First-principles data

* ZnGeSi2P4 [I-4, #82]: PET-OMat-S (machine-learned potential) elastic constant C11 104.4 GPa, elastic constant C12 59.32 GPa, elastic constant C13 46.93 GPa, elastic constant C33 50.80 GPa, elastic constant C44 12.93 GPa
* MnFePt2Ni4 [Pmm2]: DFT (PBE) density of states within about 0.2 eV of the Fermi energy 0.699 states/eV per atom, spin polarization near the Fermi level -33.11 %, highest spin moment of any atom 3.561 Bohr magnetons
* Sn2S3Se [Imm2], +1.2% uniaxial strain along [100]: PET-OMAD-S (machine-learned potential) average volume per atom 23.9 A^3/atom
* ordered KCl0.5Br0.5 [R-3m, #166], +3% [11-20] uniaxial strain, lateral dimensions fixed: vdW-DF-cx (remark: without LO-TO splitting) highest phonon wavenumber at q = 0 (without LO–TO splitting) 145 cm-1
* intermetallic ScTaGa2 [Pmmm, #47]: RPBE formation energy -0.30 eV atom⁻¹
* cobalt nickel silicide CoNiSi2 [Pmc2_1, #26], at 6 GPa: MACE-MPA-0 (machine-learned potential) average volume per atom 11.5 A^3/atom
* Nb2Se5 [P2/m]: DFT (PBEsol) average volume per atom 27.4 A^3/atom
* cubic TiBaO3: PBEsol0 theoretical energy gap 3.83 eV [experiment: band gap = 3.41 eV (thermal gap from high-temperature equilibrium conductivity (above 600 C), conductivity minimum vs PO2)]
* intermetallic Ni5Pd3 [I4/mmm, #139], (001) biaxial strain, ε = -0.5%: MEAM (force field) E_strained − E_unstrained 0.409 meV/atom, mean in-plane normal stress in the tension-positive convention -1.045 GPa
* Ruddlesden-Popper ZrBa2O4 [I4/mmm, #139]: HSE06 hybrid DFT theoretical E_g (direct) 4.807 eV
* C15 Rh2Sr: PET-OMat-S (machine-learned potential) formation energy -0.23 eV atom⁻¹
* intermetallic LiMg7 [P-6m2, #187]: MACE-MPA-0 (machine-learned potential) formation energy -0.01 eV atom⁻¹
* ZrBr2, sheet, on the lattice of ZrI2: DFT (PBEsol) IP 4.16 eV
* KO3Br [R3m, #160], sheared by +1.5% between the [0001] and [11-20] axes: MACE-MPA-0 (machine-learned potential) E_strained − E_unstrained 0.128 meV/atom, shear stress component 0.139 GPa
* intermetallic PtFe [R-3m, #166], (0001) biaxial strain, ε = -3%: MACE-MPA-0 (machine-learned potential) (remark: not the ground state) average volume per atom 13.6 A^3/atom [experiment: unstrained PtFe (P4/mmm): volume = 13.70 Å³/atom (diffraction)]
* Ta3NbRu4 [I4/mmm]: MACE-MPA-0 (machine-learned potential) elastic constant C44 45.07 GPa, Hill-averaged Poisson ratio 0.356, aggregate compressional wave velocity V_P 4.752 km s⁻¹, transverse sound velocity v_t of the polycrystalline aggregate 2.245 km s⁻¹, Debye temperature Θ_D from the average sound velocity 297.4 K
* magnesium iodide MgI2 [R-3m, #166]: PBE+D3(BJ) theoretical energy gap 3.25 eV
* iridium platinum cobalt silicide Ir2PtCoSi4 [Pm, #6]: DFT (PBEsol) (remark: doubtful: it includes the strain energy of another functional's geometry) formation energy -0.70 eV atom⁻¹
* Co2GeSi [P21/m]: DFT (PBE) theoretical density 7.257 g/cm3, average nearest-neighbor distance 2.309 Å, lattice constant a 5.393 Å, b 3.039 Å, c lattice constant 6.103 Å, lattice parameter β (conventional cell) 90.20 degrees
* intermetallic LaAu [Cmcm, #63], sheared by +2.25% between the [100] and [001] axes: r2SCAN meta-GGA theoretical energy gap 0.00 eV
* InAl6Sb7 [R3m]: SCAN theoretical E_g (direct) 0.915 eV
* ordered Ge0.5Si0.5O2 [Imm2, #44], at 7.5 GPa: r2SCAN meta-GGA longest O bond length in the first coordination shell 1.742 Å, relative change in volume ΔV/V_0 -17.07 %
* ordered Sn0.5Ge0.5S0.25Se0.75 [Pm, #6], (001) biaxial strain, ε = +1.5%: HSE06@PBE theoretical energy gap 1.40 eV
* Sb2Se3 [Pnma, #62]: PBE+D3(BJ) (remark: doubtful) effective mass of electrons 0.17 m₀ [experiment: electron mass = 2.2 m_e]